First-principles data

DFT (PBE) predicts that B2 NiZn has a density of states within about 0.2 eV of the Fermi energy of 0.578 states/eV per atom and a mean Fermi speed of 4.813 10⁵ m/s. DFT (PBEsol) predicts that fcc Cu has a density of states within about 0.2 eV of the Fermi energy of 0.298 states/eV per atom, a mean Fermi speed of 10.87 10⁵ m/s, a shear modulus (VRH average) of 60.38 GPa, a VRH Young's modulus of 161.9 GPa, an elastic tensor component C11 of 210.7 GPa and an elastic tensor component C12 of 149.0 GPa. Experiment gives it a shear modulus of 48 GPa (bulk), a Young's modulus of 120 GPa (fcc), a C11 of 168.7 GPa (fcc, 300 K, resonant ultrasound spectroscopy) and a C12 of 123 GPa (fcc, single crystal, 298 K). r2SCAN+rVV10 gives ordered W₀.₅Mo₀.₅N (space group Imm2) (+1% [100] uniaxial strain) (remark: doubtful: the average over energy may be far from the value at the Fermi level itself, and can even change the other way) a density of states within about 0.2 eV of the Fermi energy of 0.412 states/eV per atom. PBE+D3(BJ) gives LaAgPb₅ (space group P4/mmm) a density of states within about 0.2 eV of the Fermi energy of 0.457 states/eV per atom. DFT (PBE) predicts that CsCl-type RuSi (space group Pm-3m) has a density of states within about 0.2 eV of the Fermi energy of 0.127 states/eV per atom, a shear modulus (VRH average) of 106.7 GPa, a VRH Young's modulus of 281.0 GPa, an elastic tensor component C11 of 498.2 GPa, an elastic tensor component C12 of 133.6 GPa and an elastic tensor component C44 of 73.41 GPa. AM05 predicts that CaCd2S3 (space group Cmmm) has a density of states within about 0.2 eV of the Fermi energy of 0.172 states/eV per atom. DFT (PBE) gives B2 FeCo (space group Pm-3m) a density of states within about 0.2 eV of the Fermi energy of 0.682 states/eV per atom, a mean Fermi speed of 4.006 10⁵ m/s, an electron spin polarization in an energy window around E_F of -53.94 % and a largest atomic spin magnetic moment of 2.802 Bohr magnetons. When it is measured, the ordered moment is 2.9 μB (for Fe). DFT (PBEsol) predicts that RuW₇ (space group Im-3m) (-1.6% [111] uniaxial strain) has a density of states within about 0.2 eV of the Fermi energy of 0.689 states/eV per atom, a strain energy per atom of 4.980 meV atom⁻¹ and an applied uniaxial stress (σ > 0 for tension) of -6.814 GPa. DFT-LDA predicts that MgSiN₂ (space group P-6m2) has a density of states within about 0.2 eV of the Fermi energy of 0.600 states/eV per atom and a mean Fermi speed of 2.126 10⁵ m/s. r2SCAN meta-GGA predicts that Ca₃Hf₃Pb₂C₂ (space group P-4m2) has a density of states within about 0.2 eV of the Fermi energy of 0.518 states/eV per atom. DFT (PBE) predicts that NiAs-type MoN (space group P6₃/mmc) has a density of states within about 0.2 eV of the Fermi energy of 0.471 states/eV per atom and a mean Fermi speed of 6.887 10⁵ m/s. DFT (PBEsol) gives RuCoNiSi6 (space group P3m1) (+4.5% shear strain between [0001] and [1-100]) a density of states within about 0.2 eV of the Fermi energy of 0.361 states/eV per atom, a strain energy per atom of 5.139 meV atom⁻¹ and a τ_shear of 2.910 GPa. DFT (PBEsol) predicts that Ag₂CuSn (space group Pmm2) (remark: doubtful: the k-mesh, or the interpolation on it, may be too coarse) has a density of states within about 0.2 eV of the Fermi energy of 0.277 states/eV per atom. DFT (PBE) gives Hf₄CN₂ (space group I-4m2) (uniaxial strain ∥ [110]: -2.25%, transverse dimensions constant) a density of states within about 0.2 eV of the Fermi energy of 0.551 states/eV per atom, a strain energy per atom of 8.030 meV atom⁻¹ and an applied uniaxial stress (σ > 0 for tension) of -8.534 GPa. WC predicts that AuSb₄ (space group C2/c) has a density of states within about 0.2 eV of the Fermi energy of 0.497 states/eV per atom. DFT (PBEsol) gives ordered Pd₂Ge₀.₅Si₀.₅ (space group P-6m2) a density of states within about 0.2 eV of the Fermi energy of 0.483 states/eV per atom. DFT (PBEsol) gives Mo₂As₂O (space group R-3m) a density of states within about 0.2 eV of the Fermi energy of 0.696 states/eV per atom. LAK predicts that LaGe₂TaO₆ (space group P4/mmm) has a density of states within about 0.2 eV of the Fermi energy of 0.254 states/eV per atom. PBE+SOC predicts that cubic perovskite PbMoO₃ (using the BaMoO₃ cell parameters) has a density of states within about 0.2 eV of the Fermi energy of 0.475 states/eV per atom. DFT-LDA predicts that In₄C₂Ge (space group R3m) (at 2 GPa) has a density of states within about 0.2 eV of the Fermi energy of 0.323 states/eV per atom. PW91 gives Pb₂CdSeTe₂ (space group I4mm) (+2% equibiaxial strain in (001)) (remark: doubtful) a density of states within about 0.2 eV of the Fermi energy of 0.050 states/eV per atom. DFT (PBEsol) predicts that PbCdZrTe₄ (space group R3m) has a density of states within about 0.2 eV of the Fermi energy of 0.351 states/eV per atom. DFT-LDA gives Ag₂Zn (space group I4/mmm) a density of states within about 0.2 eV of the Fermi energy of 0.280 states/eV per atom and a mean Fermi speed of 11.53 10⁵ m/s. r2SCAN meta-GGA predicts that CsLiCoF₄ (space group P4/mmm) (remark: not the ground state) has a density of states within about 0.2 eV of the Fermi energy of 0.642 states/eV per atom, an electron spin polarization in an energy window around E_F of -100 % and a largest atomic spin magnetic moment of 2.580 Bohr magnetons.